r2SCAN predicts that WAl5 (space group P6322) has a mean atomic volume of 15.1 Å³ per atom.
PBEsol gives WMoB4 (space group R-3m) a D(E) averaged from about 0.4 eV below to about 0.4 eV above EF of 0.282 states/eV per atom.
PBE predicts that LuNiGa4 (space group Cmcm) has a ΔHf of -0.49 eV/atom.
MS2 predicts that Al8As7Sb (space group Pmm2) has a calculated minimum direct band gap of 1.345 eV.
HSE06@PBE predicts that Ba2CdB6O12 (space group R-3) (at the lattice parameters of Ba2MgB6O12) has a calculated energy band gap of 6.25 eV. Experimentally, unstrained Ba2CdB6O12 (R-3) has a band gap of 4.59 eV (powder, UV-vis-NIR diffuse reflectance).
PBE predicts that Mg5ZnO6 (space group C2/m) (biaxial ε∥ = -1%, (001) plane) (remark: doubtful) has a reciprocal of the direction-averaged inverse hole effective mass of 1.512 m₀.
r2SCAN gives SrCeO3 (space group P3m1) (-3% biaxial strain in the (0001) plane, other dimensions held) an energy difference ΔE with respect to the unstrained lattice of 30.09 meV/atom and an average in-plane stress (tensile positive) of -11.27 GPa.
MACE-MPA-0 (machine-learned potential) gives B2 PdMn (space group Pm-3m) (remark: not the ground state) a bulk modulus K of 147 GPa.